Computed values

tetragonal Na2AlGaS4 (space group I-4, tetragonal) was studied in MS-PBEl, where its cell volume per atom equals 23 Å³ per atom.

Within LDA, B3 MgTe ((111) in-plane biaxial strain of -2%) is found to have a cell volume per atom of 32 Å³ per atom. Experiment gives unstrained MgTe (P63mc) a volume of 33.00 Å³/atom (diffraction).

Ru3Zn (space group I4/mmm) was studied in PBEsol, where its cell volume per atom equals 13 Å³ per atom.

Within PBEsol, MgZnSeTe (space group Cc) is found to have a cell volume per atom of 27 Å³ per atom.

Within PET-MAD-S 1.6 (machine-learned potential), trigonal CaZn2P2 (space group P-3m1, trigonal) is found to have a cell volume per atom of 19 Å³ per atom. As measured, it has a volume of 19.31 Å³/atom (diffraction).

monoclinic YScSeS (space group Cm, monoclinic) was studied in PET-OMat-S (machine-learned potential), where its cell volume per atom equals 21 Å³ per atom.

hexagonal ordered Ge0.75Sn0.25 (space group P-6m2, hexagonal) was studied in PBEsol, where its cell volume per atom equals 26 Å³ per atom.

SrNiZn2 (space group R3m) was studied in PBEsol, where its cell volume per atom equals 20 Å³ per atom.